Calculated properties

In experiments on unstrained WIr (Pmma), the volume is 14.78 Å³/atom (diffraction). r2SCAN+rVV10 predicts that B19 WIr (space group Pmma) (-2.25% biaxial strain in the (010) plane) has a volume per atom of 14.4 Å³/atom.
r2SCAN meta-GGA gives Ca₃Mg₃Ga₂ (space group P-62m, no. 189) a ΔH_f of -0.25 eV per atom.